Crystal; Symmetry; Case; Method; Remark; Result; expt.
Co4 Ir1 Zr1; No. 216; +1.5% strain applied along the [001] axis; LDA; -; calculated band gap 0.00 eV; -
ordered Mg₀.₂₅Hg₀.₇₅S₀.₅Se₀.₅; No. 160; -; AM05; -; calculated band gap 0.00 eV; -
LaIrGa5; P4/mmm; -; r²SCAN; -; volume 19.5 Å³ per atom; -
ordered Hg₀.₅Mg₀.₂₅Zn₀.₂₅Se; No. 39; -; TPSSh; -; calculated band gap 1.02 eV; -
diiron silicide (Fe₂Si); No. 123; FM spin arrangement; r²SCAN; -; magnetic moment 0.93 μB per atom; -
Ag2 V1; No. 63; -; PBEsol; -; magnetic moment 0.00 μB per atom; -
Ba1 Cu1 Sc1 Se3; No. 63; -1.5% strain applied along the [100] axis; PBEsol; -; "hole mass (harmonic mean over directions) 0.374 m_e; energy relative to the unstrained cell 1.641 meV/atom; uniaxial stress, positive in tension -1.474 GPa"; -
S2 Sb2 Se1; No. 109; -; PBEsol; -; calculated smallest direct gap 1.619 eV; S2 Sb2 Se1 (alloy, Pnma): band gap 1.42 eV (film, optical transmission)
Np2Se5; P42/nmc; -; PBEsol; doubtful: the k-mesh, or the interpolation on it, may be too coarse; magnetic moment 0.90 μB per atom; -
As2 La1 Pd2 Sr1; No. 44; -; PBEsol; -; density of states within about 0.4 eV of the Fermi level 0.393 states/eV per atom; -
C₂H₆Cl₂SO; No. 4; at p = 6 GPa; r2SCAN+D3(BJ); -; "longest distance from H to its first shell of neighbours 1.087 Å; change in volume -22.61 %"; -
Fe1 Hf2 In1; No. 123; -; PBEsol; -; "lattice constant a 3.013 Å; lattice constant c 7.932 Å; density 12.17 g/cm³; mean distance to the nearest neighbour 2.748 Å"; -
ordered BeSnP₁.₅Sb₀.₅; No. 5; -; PET-OMAD-S (machine-learned potential); -; bulk modulus 68 GPa; -
Pb1 Sc1 Se3; No. 36; -; LDA; -; density of states within about 0.2 eV of the Fermi level 0.402 states/eV per atom; -
Pt3 Ru1; No. 129; at p = 2.5 GPa; BEEF-vdW; -; volume 15.3 Å³ per atom; -
2H-barium nickelate; No. 194; (11-20) in-plane biaxial strain of +2%, no out-of-plane cell relaxation; PBEsol; -; "hole mass (harmonic mean over directions) 2.109 m_e; energy relative to the unstrained cell 6.956 meV/atom; mean in-plane stress, positive in tension 4.491 GPa"; -